Simulation summary

MnFeNi2 in P4/mmm, biaxial ε∥ = -2%, (001) plane
functional: DFT-PBEsol
magnetic moment: 0.00 μB/atom

Mn2FeTe3 in R32
functional: DFT (r2SCAN)
magnetic moment: 1.84 μB/atom

VNBr, nanosheet, in the NbNBr lattice
functional: RPBE
magnetic moment: 0.33 μB/atom

MnNiCl2Br2 in C2/m
functional: r²SCAN0
magnetic moment: 1.17 μB/atom

Sr2ZrVO6 in P4/mmm, biaxial ε∥ = +4.5%, (001) plane
functional: DFT-PBEsol
magnetic moment: 0.10 μB/atom

Cd2FeO6, nanosheet
functional: DFT-PBE
remark: doubtful: the run may have ended in a false, metastable or unconverged electronic or spin state
magnetic moment: 0.27 μB/atom

TaMo3S5Se3 in P3m1, biaxial ε∥ = +3%, (0001) plane
functional: hybrid DFT (HSE06)
magnetic moment: 0.00 μB/atom

Li2MgMn3O8 in R-3m, ε_[0001] = +2.4%, uniaxial
functional: DFT (r2SCAN)
magnetic moment: 0.64 μB/atom
experiment: Li2MgMn3O8 (P4332): net moment 0.643 μB/atom (roughly, at 1.8 K, by magnetisation measurements, on a polycrystal)

HfVSe4 in P2/m, +1.5% biaxial strain in (100), no Poisson relaxation
functional: DFT-PBEsol
magnetic moment: 0.19 μB/atom

Mn3PtN in R-3m, at 4 GPa
functional: DFT-PBEsol
magnetic moment: 0.00 μB/atom

TiCo2Ni in P4/mmm, in the FeCo2Ni lattice
functional: optB88-vdW
magnetic moment: 0.33 μB/atom

Cr3MnS4 in P2/m
functional: DFT (LDA)
remark: not the ground state
magnetic moment: 1.10 μB/atom